Computed values

Compound	Space group	Case	measured	Functional	Result
TiB2	I41/amd	-	TiB2 (P6/mmm): volume 8.59 Å³/atom (diffraction)	r2SCAN	average volume per atom 8.5 A^3/atom
CdPtAgAu5	Immm	-	-	TM	ΔHf -0.06 eV per atom
P2Se5	Fdd2, No. 43	-	-	r²SCAN50	calculated energy gap 5.20 eV
ordered Ba1.5Sr0.5SnTe3	Cm, No. 8	-	-	PBEsol	bulk modulus K 36 GPa
KZrAsO5	C2/c	-	-	PBEsol	ΔHf -2.30 eV per atom
ScBrI2	Cm, No. 8	-	-	LDA	G_VRH 3.42 GPa; isotropic Young's modulus in the Voigt–Reuss–Hill (VRH) scheme 9.22 GPa; Poisson's ratio νH in the Hill approximation 0.348
Mg2C3	Pnnm, No. 58	+4.5% shear, axes [001] and [010]	-	HISS	calculated energy gap 2.78 eV
BaMg2N2	P-3m1, No. 164	-	-	r2SCAN	average volume per atom 15.7 A^3/atom